DFT results

Experimentally, GaCuSe2 (I-42d) has a volume of 21.76 Å³/atom (293 K, diffraction). Calculations on chalcopyrite GaCuSe₂ with DFT-LDA yield an atomic volume of 21.0 Å³ per atom.
With SevenNet-0 (machine-learned potential), we obtain for TaSbO₅ (I4mm, tetragonal) an atomic volume of 18.9 Å³ per atom.
Calculations on SiSn (I-4m2) with vdW-DF-cx (remark: doubtful: it includes the strain energy of another functional's geometry) yield a ΔEf of 0.29 eV per atom.
With r²SCAN+rVV10, we obtain for Ag6GeWS8 (Pm) (remark: doubtful: it includes the strain energy of another functional's geometry) a ΔEf of -0.35 eV per atom.
Calculations on ordered Hf₀.₂₅Zr₀.₇₅O₂ (Amm2, orthorhombic) with PBE0@PBE yield a theoretical band gap Eg of 6.89 eV.
With MACE-MPA-0 (machine-learned potential), we obtain for Mg₄PbSe₅ (Imm2, orthorhombic) a lowest zone-center optical phonon frequency (negative if imaginary) of 23.59 cm^-1.
With BLYP, we obtain for NiS (Fm3̄m, cubic) (under biaxial strain of -1% in the (001) plane) an electronic density of states at the Fermi level N(EF) of 0.766 states/eV per atom, a mean Fermi speed of 6.241 10⁵ m/s, a strain energy Es of 2.137 meV per atom and a mean in-plane normal stress in the tension-positive convention of -2.323 GPa.
Calculations on TaTiSi₂ (P6̄m2, hexagonal) with revPBE yield a DOS within ~0.2 eV of EF of 0.416 states/eV per atom and a mean Fermi speed of 6.636 10⁵ m/s.
Calculations on Al₄In₃P₅As₂ (Cm, monoclinic) with DFT (PBE) yield a cell length a of 13.51 Å, a length of lattice vector b of 4.060 Å, a cell length c of 12.20 Å, a crystal density of 3.777 g/cm^3, an avg. NN distance rNN of 2.446 Å and a ∠(a, c) of the conventional cell of 95.75 °.
Calculations on In₄CuAu₃ (P2/m, monoclinic) with DFT (PBEsol) yield a crystal density of 11.01 g/cm^3, an avg. NN distance rNN of 2.715 Å, a cell length c of 7.465 Å, a ∠(a, c) of the conventional cell of 90.36 ° and a mean In-site bond distance (CN = 6) of 2.794 Å.
Calculations on Gd₃CSb (Pm3̄m, cubic) (+6.75% shear deformation between [110] and [001]) with DFT (PBE) yield a net magnetization of 4.30 μ_B/atom.
Calculations on RuSi₂ (Fm3̄m, cubic) with DFT-LDA yield a DOS within ~0.2 eV of EF of 0.750 states/eV per atom and a mean Fermi speed of 5.523 10⁵ m/s.
Experimentally, unstrained SiO2 (P3121) has a volume of 12.56 Å³/atom (diffraction). Calculations on low quartz (SiO₂) (uniaxial strain ε = +1% along [11̄00]) with DFT (PBE) yield an atomic volume of 13.5 Å³ per atom.
Calculations on NbTaK₂O₆ (R3m, rhombohedral) with DFT (PBE) yield an electron band mass of 0.42 m_0.
With SevenNet-l3i5 (machine-learned potential), we obtain for Sn₄Au₂NiCo (C2/m, monoclinic) (under biaxial strain of -4.5% in the (001) plane) an atomic volume of 19.6 Å³ per atom.
Calculations on SnZrPb₂O₆ (P4/mmm, tetragonal) with MACE-MPA-0 (machine-learned potential) yield an atomic volume of 14.4 Å³ per atom.
Calculations on V₂TiZrO₈ (Cm, monoclinic) with MACE-MPA-0 (machine-learned potential) yield an incompressibility of 139 GPa.
Experimentally, SnO2 (rutile, P42/mnm) has a band gap of 3.7 eV (0 K). With PBE+D3(BJ), we obtain for SnO₂ (P3₂21, trigonal) a theoretical band gap Eg of 1.65 eV.
With SevenNet-l3i5 (machine-learned potential), we obtain for MoCuKN₂ (P4̄m2, tetragonal) (uniaxial strain ε = -1.5% along [100]) an atomic volume of 16.5 Å³ per atom.
Measurements on AgCl (Fm-3m) find a volume of 21.33 Å³/atom (diffraction). With DFT (PBEsol), we obtain for rock salt AgCl an atomic volume of 20.2 Å³ per atom.
With DFT (PBEsol), we obtain for SnIn₅ (C2/m, monoclinic) (under biaxial strain of +1.5% in the (010) plane) a distance from indium to the furthest atom in its first coordination sphere of 3.487 Å and a strain component in the direction normal to (010) of -2.106 %.
With DFT (PBE), we obtain for Al₂Cd₃Pt₃ (Pmm2, orthorhombic) (remark: doubtful: it includes the strain energy of another functional's geometry) a ΔEf of -0.28 eV per atom.
Calculations on VZrHfTe₆ (P3m1, trigonal) (uniaxial strain ε = +3% along [11̄00]) with PBE+D3(BJ) yield a DOS within ~0.2 eV of EF of 0.484 states/eV per atom, a DOS spin polarization near EF of 41.38 %, a largest single-site spin moment (m_max) of 1.394 Bohr magnetons and an applied uniaxial stress (σ > 0 for tension) of 1.748 GPa.
With DFT (PBE), we obtain for a 2D sheet of TiSeTe a DOS within ~0.2 eV of EF of 0.402 states/eV per atom and a mean in-plane stiffness (2D Young's modulus) of 49.84 N/m.
Calculations on a 2D sheet of NiO with HSEsol yield a net magnetization of 0.00 μ_B/atom.
Calculations on RbCdI3 (P63mc) with rSCAN yield a theoretical band gap Eg of 2.36 eV.
With SevenNet-l3i5 (machine-learned potential), we obtain for VNbCo6 (P4/mmm) an atomic volume of 11.6 Å³ per atom.
With GFN1-xTB (tight binding), we obtain for ordered Sn₀.₃Si₀.₇ (R3m, rhombohedral) (under biaxial strain of +0.75% in the (0001) plane) an atomic volume of 25.2 Å³ per atom.
In experiments on unstrained Hf0.5Ti0.5O2 (Pbcn), the density is 7.21 g/cm³. With DFT (PBE), we obtain for ordered Hf₀.₅Ti₀.₅O₂ (I4̄m2, tetragonal) (under biaxial strain of -1% in the (100) plane) a cell length c of 10.06 Å, a crystal density of 6.255 g/cm^3, an avg. NN distance rNN of 1.987 Å, a shortest Hf nearest-neighbour distance of 2.020 Å, a distance from hafnium to the furthest atom in its first coordination sphere of 2.174 Å and a strain component in the direction normal to (100) of 0.786 %.
Measurements on ZnSnO3 (R3c) find a band gap of 3.4 eV. With HSE06 hybrid DFT, we obtain for ZnSnO3 (R3c) a theoretical Eg (direct) of 2.725 eV.
Calculations on NbZr₃N₄ (Cmmm, orthorhombic) with PET-OMAD-S (machine-learned potential) yield an atomic volume of 11.4 Å³ per atom.
With r2SCAN meta-GGA, we obtain for ordered ZnS₀.₅Se₀.₅ (R3m, rhombohedral) (uniaxial strain ε = +1.2% along [0001]) a theoretical band gap Eg of 2.03 eV.